With rev-vdW-DF2, we obtain for PdLi₂Br₆ in P3̄1m an average volume per atom of 25.4 Å3/atom. With r2SCAN+rVV10, we obtain for TaHg₄Cl₆ in C2/m (spin-unpolarized) an average volume per atom of 26.3 Å3/atom. Calculations on Cd₃Po₂S in Imm2 with r²SCAN yield an average volume per atom of 33.5 Å3/atom. Calculations on Y₅Sr₂As₅ in I4/mmm with r2SCAN+rVV10 yield an average volume per atom of 29.3 Å3/atom. Calculations on Ba3La8CdSe16 in P-4 with r2SCAN+rVV10 yield an average volume per atom of 27.8 Å3/atom. With r²SCAN, we obtain for Ni₂NdAs₂ in I4/mmm (spin-unpolarized) an average volume per atom of 16.6 Å3/atom. When Ni2NdAs2 (P4/nmm) is measured, the volume is 16.15 Å³/atom (diffraction). Calculations on RuReNb₂ in Fm3̄m with r²SCAN yield an average volume per atom of 16.0 Å3/atom. Calculations on BeSc₂B₂C in P6̄m2 with r²SCAN yield an average volume per atom of 10.1 Å3/atom. Calculations on MgZrRhTl in F-43m with r2SCAN+rVV10 yield an average volume per atom of 18.8 Å3/atom. Calculations on TiLi₃NaSe₄ in P4̄3m with r2SCAN+rVV10 yield an average volume per atom of 25.5 Å3/atom. With PBEsol, we obtain for TcHfH in P4/mmm an average volume per atom of 12.2 Å3/atom. Calculations on Ti2WC3 in P63/mmc with r²SCAN yield an average volume per atom of 10.1 Å3/atom.